Computed values

HSE03 gives ordered Ga$_{0.4}$Al$_{0.6}$As (Cm, no. 8) a longitudinal speed of sound in a polycrystal of 5.571 km/s, a transverse speed of sound in a polycrystal of 3.237 km/s and an elastic Debye temperature of 375.9 K.

HISS gives intermetallic AlCo$_{2}$Ni (P4/mmm, no. 123) (remark: doubtful: it relaxed to a cell whose proportions differ from the given one's by over 8%) a theoretical band gap of 0.00 eV.

BEEF-vdW gives K$_{2}$CdSiSe$_{4}$ (I$\bar{4}$2m, no. 121) an energy of formation of -0.89 eV per atom.

In experiments on MgZn2O3 (alloy, P63mc), the band gap is 3.99 eV (film, optical transmission). PBEsol gives MgZn$_{2}$O$_{3}$ (magnesium zinc oxide) (P3m1, no. 156) (+3% biaxial strain in the (0001) plane) a theoretical smallest direct gap of 1.163 eV.

r2SCAN predicts that MgBeO$_{2}$ (magnesium beryllium oxide) (Cm, no. 8) has an energy of formation of -2.82 eV per atom.

PET-OMat-S (machine-learned potential) gives Hf$_{4}$AsN$_{2}$S (P$\bar{6}$m2, no. 187) (remark: without LO-TO splitting) a top optical phonon of 499 cm⁻¹.

r2SCAN+SOC predicts that CaPtGe (calcium platinum germanide) (Imm2, no. 44) has an energy of formation of -0.95 eV per atom.

PBE0 predicts that Ag$_{2}$Cu$_{2}$TiS$_{4}$ (silver copper titanium sulfide) (I$\bar{4}$2m, no. 121) has a lowest optical phonon at the zone centre (negative if imaginary) of 49.81 cm⁻¹.

r2SCAN+SOC predicts that intermetallic In$_{2}$PtAg (P4/mmm, no. 123) has a volume of 18.9 Å³ per atom.

r2SCAN predicts that AlBN$_{2}$ (R3m, no. 160) (at 15 GPa) has a theoretical smallest direct gap of 4.409 eV.

MACE-MPA-0 (machine-learned potential) gives intermetallic CaNi$_{2}$AgZn$_{2}$ (P$\bar{3}$m1, no. 164) a volume of 17.1 Å³ per atom.

HSE03 gives intermetallic Pd$_{3}$Cu (Pmmm, no. 47) a lowest optical phonon at the zone centre (negative if imaginary) of 94.45 cm⁻¹.